First-principles data

We ran DFT-r2SCAN on RbNdS2 (R-3m) and found that its cell volume per atom is 29.6 A^3/atom. Experimentally, it has a volume of 29.06 Å³/atom (293 K, diffraction).
When Pb3Y5(11-22) surface (P6_3/mcm, No. 193) is calculated with DFT-r2SCAN, the surface energy per unit area is 1.00 J m-2.
We ran DFT-r2SCAN on BaMg6Zn4 (P-6m2) and found that its magnetic moment per atom is 0.00 μ_B/atom.
We ran PBEsol ΔSCF, scaled to measurement on AlSrSiN3 (P2_1, No. 4) and found that its estimated lowest 4f→5d absorption energy of Ce³⁺ is 2.95 eV.
We ran DFT-HSE06 on SnSe15O32 (Cm) (carriers: electrons) and found that its HSE06 electron effective mass along the lightest direction is 0.84 mₑ, its HSE06 electron effective mass along the heaviest direction is 7.01 mₑ, its assured DOS mass md* for electrons from HSE06 is 2.26 mₑ, its n-type Fermi surface complexity factor Nv*K* from HSE06 is 1.3, its assured electron complexity factor (HSE06) is 1.3 and its minimum vertical separation between the two lowest conduction bands near the CBM (HSE06) is 0.60 eV.
We ran r2SCAN+rVV10 on SnP2O6 (Pbca, No. 61) and found that its cell volume per atom is 15.0 A^3/atom.
When CuY2Ge (Amm2, No. 38) is calculated with r2SCAN+rVV10, the elongation of the Wulff shape is 1, the flatness of the minimum-surface-energy crystal shape is 1.205, the fraction of the Wulff shape covered by the predominant {hkl} family is 57 %, the area-averaged γ of the equilibrium crystal shape (ECS) is 1.23 J m-2, the formation energy at a particle size of 5 nm is -0.433 eV atom⁻¹ and the equilibrium crystal shape (ECS) sphericity Ψ is 0.89.
We ran rev-vdW-DF2 on YInTe3 (Cmc21) and found that its cell volume per atom is 35.9 A^3/atom.
We ran r2SCAN+rVV10 on the (011) surface of TlBrF (Pm) and found that its surface energy per unit area is 0.29 J m-2.
When a neutral Cu vacancy in GaCu3S4 (I-42m, No. 121) is calculated with DFT-r2SCAN, the total magnetic moment change ΔM upon vacancy formation is 0.00 μ_B.
We ran DFT-r2SCAN on Sc6GeSe5(131) surface (C2/m, No. 12) and found that its workfunction is 3.09 eV.
When Fe9Nb2Er(01-12) surface (R-3m, No. 166) is calculated with DFT-r2SCAN, the surface energy per unit area is 2.39 J m-2.